Compound; Space group; Functional; Mean atomic volume [A^3/atom]; experimental value
LiAlO2; P4_12_12, #92; rev-vdW-DF2; 11; volume 10.52 Å³/atom (diffraction)
Cu2ZnSnS4; I-4; DFT (r2SCAN); 20; volume 20.02 Å³/atom (293 K, diffraction)
NASICON-type RbTi2(PO4)3; -; vdW-DF2; 14; volume 12.97 Å³/atom (295 K, diffraction)
B2 HoRh; -; B3LYP; 20; volume 19.44 Å³/atom (diffraction)
rhombohedral Sb2Te3; R-3m, #166; PBE+D3; 32; volume 31.24 Å³/atom (diffraction)
B1 SrO; -; AM05; 17; volume 17.19 Å³/atom (298 K, diffraction)
Ru2Ge3; P-4c2; r2SCAN+D3; 15; volume 14.76 Å³/atom (diffraction)
RhGa3; P4_2/mnm, #136; PET-MAD (a learned potential that was trained on r2SCAN), at its own relaxed structure and not DFT's; 17; RhGa3 (Cmc21): volume 15.56 Å³/atom (diffraction)
Sm4GaSbS9; Aea2; r2SCAN0; 23; volume 22.52 Å³/atom (293 K, diffraction)
Ti2Ga; P6_3/mmc, #194; revTPSS; 16; volume 16.15 Å³/atom (diffraction)
Tm2CdS4; Fd-3m; rVV10; 25; -
KH3Se2O6; Pbcn, #60; MS2; 14; -
IrSb3; Im-3; RPBE; 26; volume 24.73 Å³/atom (diffraction)
Rb(H2SeO3)(HSeO3); P2_12_12_1, #19; vdW-DF2; 15; volume 13.74 Å³/atom (diffraction)
Ba2SmInTe5; Cmc21; r2SCANh; 38; volume 35.76 Å³/atom (153 K, diffraction)
MoBr3; Pmmn; DFT-PBEsol; 30; volume 28.70 Å³/atom (298 K, diffraction)